dashkovaite (magnesium formate dihydrate) by r2SCAN+rVV10 (remark: without LO-TO splitting) -> top zone-centre optical mode 3478 cm⁻¹
Ba2LaWO6 (No. 12) by r2SCAN+U (remark: without LO-TO splitting) -> top zone-centre optical mode 781 cm⁻¹
SrNiOS (P4/nmm) by DFT-r2SCAN (remark: without LO-TO splitting) -> top zone-centre optical mode 400 cm⁻¹
CaZnOSe (P63mc) by DFT-r2SCAN (remark: without LO-TO splitting) -> top zone-centre optical mode 606 cm⁻¹
ZnSnO3 (zinc metastannate) (No. 167) by DFT-r2SCAN (remark: has imaginary modes; without LO-TO splitting) -> top zone-centre optical mode 703 cm⁻¹
SrMgCr2O8 (P-3m1) by DFT-r2SCAN (remark: has imaginary modes; without LO-TO splitting) -> top zone-centre optical mode 997 cm⁻¹
Ba2LaMoO6 (No. 12) by r2SCAN+U (remark: without LO-TO splitting) -> top zone-centre optical mode 761 cm⁻¹
Lu6Ge4O17 (No. 13) by DFT-r2SCAN (remark: without LO-TO splitting) -> top zone-centre optical mode 889 cm⁻¹
K2AgF4 (potassium tetrafluoroargentate(II)) (No. 64) by PBEsol+U (remark: without LO-TO splitting) -> top zone-centre optical mode 411 cm⁻¹
C4H16B2N2 (P-1) by r2SCAN+rVV10 (remark: without LO-TO splitting) -> top zone-centre optical mode 3143 cm⁻¹
SnGeMoO6 (No. 102) by DFT-r2SCAN (remark: without LO-TO splitting) -> top zone-centre optical mode 779 cm⁻¹
Ag3Co(CN)6 (silver hexacyanocobaltate(III)) (No. 162) by DFT-r2SCAN (remark: without LO-TO splitting) -> top zone-centre optical mode 2266 cm⁻¹ [measured: highest zone-centre phonon 2205 cm⁻¹ (80 K, Raman spectroscopy)]
Rb2AgSb (No. 63) by r2SCAN+rVV10 (remark: without LO-TO splitting) -> top zone-centre optical mode 192 cm⁻¹
Hf2Se3S3 (No. 6) by r2SCAN+rVV10 (remark: without LO-TO splitting) -> top zone-centre optical mode 522 cm⁻¹
Ca5MnSe6 (No. 12) by r2SCAN+rVV10 (remark: without LO-TO splitting) -> top zone-centre optical mode 257 cm⁻¹
Rb2Ge2S5 (No. 15) by r2SCAN+rVV10 (remark: without LO-TO splitting) -> top zone-centre optical mode 478 cm⁻¹
double perovskite Sr2CoUO6 by r2SCAN+U (remark: without LO-TO splitting) -> top zone-centre optical mode 727 cm⁻¹
MnTi2S6 (No. 164) by r2SCAN+rVV10 (remark: has imaginary modes; without LO-TO splitting) -> top zone-centre optical mode 406 cm⁻¹
Sr2CaUO6 (P21/c) by DFT-r2SCAN (remark: without LO-TO splitting) -> top zone-centre optical mode 722 cm⁻¹
Pd2Sc2O7 (Fd-3m) by DFT-r2SCAN (remark: without LO-TO splitting) -> top zone-centre optical mode 724 cm⁻¹
B8O (No. 8) by DFT-r2SCAN (remark: without LO-TO splitting) -> top zone-centre optical mode 1172 cm⁻¹
BaAl2SiS6 (No. 1) by DFT-r2SCAN (remark: without LO-TO splitting) -> top zone-centre optical mode 542 cm⁻¹
C13H9CoNO5 (No. 15) by r2SCAN+rVV10 (remark: without LO-TO splitting) -> top zone-centre optical mode 3268 cm⁻¹
BaAgP (P63/mmc) by r2SCAN+rVV10 (remark: without LO-TO splitting) -> top zone-centre optical mode 226 cm⁻¹